Computed values

With r2SCAN+U, we obtain for Ti3La2Cs2O10 [I4/mmm, no. 139] a volume of 15 Å³ per atom.
Calculations on Pd6SmGe4 [P-6m2, no. 187] with r²SCAN yield a volume of 16 Å³ per atom.
Calculations on SnAg3Ge4P6 [I-42m, no. 121] with r²SCAN yield a volume of 21 Å³ per atom.
With r²SCAN, we obtain for Mo2HfN4 [Pnnm, no. 58] a volume of 11 Å³ per atom.
With r2SCAN+rVV10, we obtain for Ga3AsTe2Se [Pmm2, no. 25] a volume of 27 Å³ per atom.
Calculations on HgCeNa2F8 [P4/nmm, no. 129] with r²SCAN yield a volume of 14 Å³ per atom.
With r²SCAN, we obtain for Ta3TiC4 [Pm-3m, no. 221] a volume of 11 Å³ per atom.
Calculations on CsAsS6 [Pmn21] with r2SCAN+rVV10 yield a volume of 29 Å³ per atom.
Calculations on WTiB3 [Cmcm, no. 63] with r²SCAN yield a volume of 9 Å³ per atom.
Calculations on Zr16KGe16Sb8Te8 [Cmmm, no. 65] (ISPIN = 1) with r2SCAN+rVV10 yield a volume of 24 Å³ per atom.
With r²SCAN, we obtain for NiBaO2 [Pnma, no. 62] a volume of 16 Å³ per atom. In the lab, NiBaO2 (Cmcm) shows a volume of 15.66 Å³/atom (diffraction).
With r2SCAN+U, we obtain for Ca3CuFe12Ti16O48 [Cm] a volume of 10 Å³ per atom.
With r²SCAN, we obtain for TiYGe [P4/nmm, no. 129] a volume of 21 Å³ per atom. Experiment gives TiYGe (P4/nmm) a volume of 20.85 Å³/atom (diffraction).
With HSE06, we obtain for Al2GaLiO2N2 [Pmc2_1, no. 26] a volume of 10 Å³ per atom.
With r2SCAN+U, we obtain for chromium molybdate (Cr2Mo3O12) [R-3c, no. 167] a volume of 17 Å³ per atom.
Calculations on LiSbTe2 [R-3m, no. 166] with r2SCANh yield a volume of 29 Å³ per atom.